Calculated properties

crystal  space group  case  method  remark  highest Γ-point phonon frequency [cm-1]  experiment
KLiCu₂Te₂  P3̄m1, #164  -  DFT (PBE)  without LO-TO splitting  270  -
Cd₂Zn₂S₃Se  P3m1, #156  at the lattice parameters of Mg₂Zn₂S₃Se  DFT (PBE)  without LO-TO splitting  340  -
fluorite TiO2  Fm-3m  -  rigid-ion Morse (force field)  without LO-TO splitting  678  TiO2 (P42/mnm): highest zone-centre phonon 828 cm⁻¹ (300 K, polarised Raman)
rutile hafnia  -  [110] axis strained by +3%, remaining dimensions unchanged  DFT (PBEsol)  without LO-TO splitting  771  unstrained HfO2 (monoclinic, P21/c): highest zone-centre phonon 774 cm⁻¹ (highest Raman-active mode, Raman spectroscopy)
CuMg  Pm-3m  -  DFT (r2SCAN)  without LO-TO splitting  245  -
K2HgTiTe4  I-42m  -4.5% biaxial strain in the (001) plane  MACE-MPA-0+D3(BJ) (machine-learned potential)  without LO-TO splitting  257  -
NaCuS  P4/nmm  +3% biaxial strain in the (001) plane, other dimensions held  DFT-LDA  without LO-TO splitting  265  -
Mg₄TeSeS₂  Cm, #8  -  revPBE  without LO-TO splitting  323  -
TiTaNi₂Si₄  P2/m, #10  -  MACE-MPA-0 (machine-learned potential)  without LO-TO splitting  382  -
BiMn2SbO6  R3  -  PET-OMat-S (machine-learned potential)  without LO-TO splitting  512  -
GeSi5C6  P31m  -  PET-OMat-S (machine-learned potential)  without LO-TO splitting  825  -
zinc-blende SiGe  -  4 GPa  DFT (PBE)  without LO-TO splitting  416  Si0.5Ge0.5 (diamond-type random alloy, Fd-3m): highest zone-centre phonon 490 cm⁻¹ (film, 300 K, Raman scattering)
L12 Cu₃Ag  -  (001) plane strained biaxially by +2%  DFT (PBEsol)  without LO-TO splitting  231  -
tetragonal BiOCl  P4/nmm  -  PBE+D3(BJ)  without LO-TO splitting  466  -
FePtPd2Ni4  P4mm  -  EAM (force field)  without LO-TO splitting  283  -
SnS (tin monosulfide)  Pnma, #62  uniaxially strained by -2% along [001]  SevenNet-l3i5 (machine-learned potential)  without LO-TO splitting  262  -
gamma-CuTi-type ZrAg  -  under biaxial strain of -1.5% in the (100) plane, other dimensions fixed  DFT (r2SCAN)  without LO-TO splitting  221  -
HfZr₂MoN₄  C2/m, #12  -  PET-OMat-S (machine-learned potential)  without LO-TO splitting  583  -
AlMoN₂  P3̄m1, #164  -  PET-OMat-S (machine-learned potential)  without LO-TO splitting  724  -
Ti2RhAl  P4/mmm  -  MACE-MPA-0 (machine-learned potential)  doubtful: it relaxed to a cell whose proportions differ from the given one's by over 8%; without LO-TO splitting  342  -
Eu4HgSnS6  P-3m1  -  PET-OMat-S (machine-learned potential)  without LO-TO splitting  228  -
LiAsI₄  C2/m, #12  -  PET-OMAD-S+D3(BJ) (machine-learned potential)  without LO-TO splitting  274  -
Sn₃CdHgSe₅  Cm, #8  -  PET-MAD-S 1.6 (machine-learned potential)  without LO-TO splitting  160  -
Mg₂SSe  P3m1, #156  -  DFT (PBEsol)  without LO-TO splitting  330  -
GeSi₇  Pm, #6  uniaxially strained by +2.4% along [001]  GFN1-xTB (tight binding)  without LO-TO splitting  434  -
Ti₂Pt₂SiGe  P4̄m2, #115  uniaxially strained by -1.2% along [100]  PET-OMAD-S (machine-learned potential)  without LO-TO splitting  341  -
Mg₅ZnO₆  Cmmm, #65  (001) plane strained biaxially by +0.5%  DFT (PBEsol)  without LO-TO splitting  556  -
Si (silicon)  -  -  BLYP  without LO-TO splitting  488  highest zone-centre phonon 520 cm⁻¹ (Raman scattering)
InAlO3  R-3c  -  PBE+D3(BJ)  without LO-TO splitting  705  -
PtSi (platinum silicide)  P2₁3, #198  -  DFT (PBE)  without LO-TO splitting  288  -
LiPdIn₂  Fm3̄m, #225  -  DFT (r2SCAN)  without LO-TO splitting  311  -
La₂Ag₂ZnSn  Pc, #7  -  PET-OMat-S (machine-learned potential)  without LO-TO splitting  180  -